## Co5Ir (P4/mmm, #123), ε_biax = -1% in the (001) plane
PBEsol results
electronic density of states near the Fermi level (within about 0.2 eV): 1.284 states/eV per atom
spin polarisation of the electronic states near the Fermi level: -41.92 %
maximum spin magnetic moment on a single atom: 1.655 μ_B
energy relative to the unstrained structure: 2.347 meV atom⁻¹
average in-plane stress (tensile positive): -3.359 GPa

## C28H26N4S4 (P-1, #2)
r2SCAN+D3(BJ) results
cell volume per atom: 10 A^3/atom
measured: volume = 10.55 Å³/atom (133 K, diffraction)

## Ag5Tl3 (C2/m, #12), lattice parameters set to Ag5Al3 values
HSE06 results
electronic density of states near the Fermi level (within about 0.2 eV): 0.196 states/eV per atom

## FePt2Ni (P4/mmm, #123)
PET-OMat-S (machine-learned potential) results
formation energy: -0.2 eV/atom

## AlGaWO6 (P-31c, #163)
vdW-DF-cx results
remark: doubtful
electron band mass: 1.73 m_e

## LiPO2 (P21/m)
HSE06+D3 results
avg. NN distance at the P site (3 neighbors): 1.628 Å

## BeZnO2 (I-42d)
PBEsol results
formation energy: -2.1 eV/atom

## InGaS3 (P6_1, #169), +2% equibiaxial strain in (0001), other strain components zero
HSE06 results
calculated minimum direct band gap: 3.221 eV
energy relative to the unstrained structure: 3.192 meV atom⁻¹
average in-plane stress (tensile positive): 1.136 GPa
measured: unstrained InGaS3 (P61): band gap = 2.73 eV (imaging spectroscopic ellipsometry)

## In4AgAl3 (P4/mmm)
r²SCAN results
bulk elastic modulus: 59 GPa

## K2AlF6 (P-3m1, #164), external pressure of 5 GPa
WC results
cell volume per atom: 12 A^3/atom

## WPd4Ag (Pmmm, #47)
PBEsol results
remark: doubtful: the cell isn't fully relaxed
electronic density of states near the Fermi level (within about 0.2 eV): 0.722 states/eV per atom

## Ga2AlP3 (C222, #21)
r²SCAN results
bulk elastic modulus: 89 GPa

## Ca2HfZrSb4 (P2/m, #10)
PET-MAD-S 1.6 (machine-learned potential) results
G_VRH: 31.59 GPa
polycrystalline Young's modulus (Hill): 79.91 GPa
Hill-averaged Poisson ratio: 0.265
vL (polycrystal): 3.985 km s⁻¹
isotropic aggregate VS: 2.254 km s⁻¹
ΘD (elastic): 245.9 K

## SrCuSeF (P4/nmm), +1.5% biaxial strain in the (001) plane
r²SCAN results
electron band mass: 0.28 m_e

## ScMn2In4 (I4/mmm, #139)
rev-vdW-DF2 results
electronic density of states near the Fermi level (within about 0.2 eV): 0.778 states/eV per atom
spin polarisation of the electronic states near the Fermi level: -23.28 %
maximum spin magnetic moment on a single atom: 3.242 μ_B

## Cs2NiH4 (I4/mmm, #139)
OFR2 results
calculated minimum direct band gap: 1.440 eV

## Y3Pd2Al (P4/mmm, #123)
optB86b-vdW results
remark: doubtful: it includes the strain energy of another functional's geometry
formation energy: -0.7 eV/atom

## Pt2Co4Pd (R3m, #160), lattice parameters set to Fe2Co4Pd values
PBEsol results
⟨dNN⟩: 2.437 Å
avg. NN distance at the Pt site (12 neighbors): 2.600 Å

## CuMo8 (I4/mmm, #139), +1% strain applied along the [110] axis
PBEsol results
cell volume per atom: 15 A^3/atom

## K3SeF (Pm-3m, #221)
PBEsol results
cell volume per atom: 26 A^3/atom

## Li2MgSiS4 (I-4, #82)
HSE06 results
formation energy: -1.3 eV/atom

## Pb2SnS3 (Amm2, #38)
r2SCANh results
calculated minimum direct band gap: 1.359 eV

## B8P6SbAs (Amm2, #38), -2.4% strain applied along the [001] axis
GFN1-xTB (tight binding) results
hole effective mass (harmonic mean over directions): 0.224 m_e
energy relative to the unstrained structure: 5.445 meV atom⁻¹
uniaxial stress (tension positive): -5.697 GPa

## PbGeSi (P-3m1)
PBEsol results
cell volume per atom: 26 A^3/atom

## MgZnPt6 (Fm-3m)
HSE06 results
cell volume per atom: 15 A^3/atom

## ZnTaNi2 (P4/mmm, #123)
HSE06 results
electronic density of states near the Fermi level (within about 0.2 eV): 0.428 states/eV per atom

## La2Zn2Cu (C2/m, #12)
PET-MAD-S 1.6 (machine-learned potential) results
remark: doubtful: it relaxed to a cell whose proportions differ from the given one's by over 8%
wavenumber of the lowest-lying optical phonon at the Brillouin zone centre (negative if imaginary): 40.06 cm⁻¹

## CuCd2GaSe4 (Pmn2_1, #31)
GW (G0W0 from r2SCAN) results
calculated minimum direct band gap: 0.946 eV
median optical transition energy: 5.338 eV

## LaRe2B2 (I4/mmm, #139)
PBEsol results
formation energy: -0.1 eV/atom

## MnAl (P4/mmm), spins up-up-down
PBEsol results
total magnetic moment per atom: 0.3 μB/atom

## Ca2AlBiO6 (I4/m)
OFR2 results
cell volume per atom: 12 A^3/atom

## Hf8Ir4As3P (Cm)
r²SCAN results
avg. NN distance at the Ir site (9 neighbors): 2.757 Å